{"formula": "RuNi4Al5", "sg": "C2/m", "case": "(100) surface, 5.9 Å film", "xc": "MACE-MPA-0 (machine-learned potential)", "specific surface energy [J/m2]": 1.97}
{"formula": "RuAl2", "sg": "Fddd", "experiment": "band gap 0.3 eV (polycrystal, 95% dense, Arrhenius fit of resistivity above 500 K)", "xc": "PBE0", "computed maximum gap around the Fermi energy [eV]": 1.284, "computed ε(lowest unoccupied) − ε(highest occupied) [eV]": 1.284}
{"formula": "Au2U", "sg": "P6/mmm", "case": "gold-site gallium, 1 in 24", "xc": "DFT (r2SCAN)", "remark": "not the ground state", "DOS near E_F (about ±0.4 eV) [states/eV per atom]": 1.014, "spin polarisation of the electronic states near the Fermi level [%]": 42.60, "net spin magnetic moment per cell [Bohr magnetons]": 31.43, "largest atomic spin magnetic moment [Bohr magnetons]": 2.563}
{"formula": "CoPTe", "sg": "Pca21", "case": "(010) slab, 17.4 Å film", "xc": "hybrid DFT (HSE06)", "electron affinity χ [eV]": 4.24}
{"formula": "CuRh3Sc4", "sg": "P4/mmm", "case": "(110) slab, 4.5 Å film", "xc": "DFT (PBEsol)", "computed band gap E_g [eV]": 0.00}
{"formula": "Mn3Nb2Ge", "sg": "R-3m", "xc": "DFT (r2SCAN)", "DOS near E_F (about ±0.4 eV) [states/eV per atom]": 0.790, "spin polarisation of the electronic states near the Fermi level [%]": 1.79, "largest atomic spin magnetic moment [Bohr magnetons]": 2.235}
{"formula": "TlCl2Br", "sg": "Cm", "xc": "DFT (LDA)", "CBM effective mass [m_e]": 0.46}
{"formula": "In5HfLu2", "sg": "Cmmm", "xc": "DFT (PBEsol)", "compression modulus [GPa]": 74}